[r²SCANh] ditantalum pentoxide [Pmmn], on the lattice of V2O5: calculated smallest direct gap = 3.943 eV [experiment: unstrained Ta2O5 (Amm2): band gap = 4.0 eV (powder, diffuse reflectance)]
[HSE06@PBE] SnSi5 [I-4m2]: calculated smallest direct gap = 0.853 eV
[PBE] half-Heusler niobium iron antimonide: calculated smallest direct gap = 1.162 eV
[PBE] TiMg2GeO6 [R3], -1.6% biaxial strain in the (0001) plane: calculated smallest direct gap = 3.290 eV
[HSE06] AgCsO [I4/mmm]: calculated smallest direct gap = 2.728 eV
[PBE0@PBE] BaSrZr2O6 [Amm2]: calculated smallest direct gap = 6.175 eV
[GW (G0W0@PBE)] silicon(IV) oxide [C222_1], +3% uniaxial strain along [001], other dimensions held: calculated smallest direct gap = 8.747 eV [experiment: unstrained SiO2 (P42/mnm): optical gap = 8.75 eV (single crystal, 290 K, optical absorption threshold)]
[GLLB-SC] GeSiO4 [Cmmm]: calculated smallest direct gap = 5.514 eV
[HSE06@PBE] BeZnSe2 [P3m1], +3% shear strain between [1-100] and [0001]: calculated smallest direct gap = 3.326 eV
[HSE06] aluminum orthotantalate [I-4m2]: calculated smallest direct gap = 3.984 eV
[PBE] Pb2Sn2SeSTe2 [Pm], +0.5% biaxial strain in the (001) plane: calculated smallest direct gap = 0.287 eV
[HSE06] rock salt sodium bromide [Fm-3m]: calculated smallest direct gap = 5.444 eV [experiment: band gap = 7.1 eV]
[HSE06@PBE] Na6CdCl8 [Fm-3m]: calculated smallest direct gap = 5.399 eV
[HSE06] Pb3ZrS8, freestanding sheet: calculated smallest direct gap = 1.102 eV
[LDA] 4H-carborundum, started as P63mc: calculated smallest direct gap = 3.317 eV [experiment: SiC (3C, F-43m): smallest direct gap = 6.0 eV (298 K)]
[PBE] Zn2SeTe [P3m1], +1.5% biaxial strain in the (11-20) plane: calculated smallest direct gap = 0.296 eV [experiment: unstrained ZnSe0.5Te0.5 (alloy, F-43m): band gap = 2.12 eV]
[PBEsol] cubic CsPbBr3 [Pm-3m]: calculated smallest direct gap = 1.445 eV
[PBE0@PBE] Al4TeSeS2 [P3m1], on the lattice of Ga4TeSeS2: calculated smallest direct gap = 2.592 eV
[HSE06] InBP2 [P-4m2], +3% biaxial strain in the (001) plane, other dimensions held: calculated smallest direct gap = 1.145 eV
[PW91] LiZnP [F-43m], +0.5% uniaxial strain along [001]: calculated smallest direct gap = 1.708 eV
[PBE+D3(BJ)] SnSrRb2IBr5 [Pmmm]: calculated smallest direct gap = 1.211 eV
[LDA] titanium(II) bromide, freestanding sheet, on the lattice of ZrBr2: calculated smallest direct gap = 0.331 eV
[PBEsol+D3(BJ)] Ruddlesden-Popper barium orthoplumbate, +3.6% shear strain between [001] and [110]: calculated smallest direct gap = 1.538 eV
[vdW-DF2] Bi4O4Cl3Br [Amm2], +3% biaxial strain in the (001) plane, other dimensions held: calculated smallest direct gap = 2.240 eV
[PBE] Ga2InYO6 [R3]: calculated smallest direct gap = 2.449 eV
[HSE06@PBE] ordered Mg0.2Zn0.8O [Cm], +1% biaxial strain in the (100) plane: calculated smallest direct gap = 2.859 eV [experiment: Mg0.2Zn0.8O (alloy, Fm-3m): smallest direct gap = 4.73 eV (film, abstract says band gap)]
[GW (G0W0@PBE)] Mo4Se7Te [Pm], +1.5% biaxial strain in the (001) plane: calculated smallest direct gap = 1.240 eV
[HSE06@PBE] hafnium(IV) silicate [P-6m2], -4.5% biaxial strain in the (0001) plane, other dimensions held: calculated smallest direct gap = 6.307 eV
[PBEsol] PbLa2S4 [I-42d]: calculated smallest direct gap = 2.196 eV
[B3LYP] WZ indium monophosphide: calculated smallest direct gap = 1.790 eV [experiment: InP (P63mc): band gap = 1.42 eV (nanostructure, 300 K, photoluminescence)]
[HSE06@PBE] NaLi2O3 [Amm2]: calculated smallest direct gap = 4.776 eV
[HSE06@PBE] Ba2H3NO6 [P-62m], +1% uniaxial strain along [0001]: calculated smallest direct gap = 4.502 eV